Simulation summary

According to MACE-MPA-0 (machine-learned potential), Ni₂Au₃CuSn₆ (No. 162) (ordered, space group P-31m, 33% unlike pairs) has a V/N of 20.7 Å^3/atom.
According to rev-vdW-DF2, Mg₂Pt₉Ru (No. 123) has a V/N of 15.2 Å^3/atom.
According to DFT (r2SCAN), Ti₄N₃ (No. 139) (pressurized to 2.5 GPa) has a V/N of 10.7 Å^3/atom.
According to r²SCAN+D3(BJ), C₄H₁₁NO₂Te (No. 31) (remark: doubtful) has a V/N of 9.0 Å^3/atom.
According to DFT (r2SCAN), Hg5STe4 (Imm2) (+3% biaxial strain in the (010) plane) has a V/N of 34.6 Å^3/atom.
When Ba2MnO3 (Cc) at ambient pressure is measured, the volume is 17.88 Å³/atom (diffraction). At the DFT (r2SCAN) level, Ba2MnO3 (P-3m1) (at 8 GPa) shows a V/N of 16.0 Å^3/atom.
At the HSE06+D3 level, C₅H₅FIN (No. 11) shows a V/N of 13.9 Å^3/atom.
At the SevenNet-0+D3(BJ) (machine-learned potential) level, Cs₂SnF₂Br₄ (No. 12) shows a V/N of 32.8 Å^3/atom.
According to MS0, VNi₃Si₂ (No. 187) has a V/N of 11.4 Å^3/atom.
According to CHGNet 0.3.0 (machine-learned potential), MnPtPdAl (F-43m) (at 4 GPa) has a V/N of 14.3 Å^3/atom.
According to SevenNet-0 (machine-learned potential), wurtzite-stannite Cu₂ZnSiSe₄ (+2% (010) biaxial strain) has a V/N of 22.3 Å^3/atom.
At the DFT (r2SCAN) level, Zr₅BSn₃ (No. 193) shows a V/N of 20.5 Å^3/atom.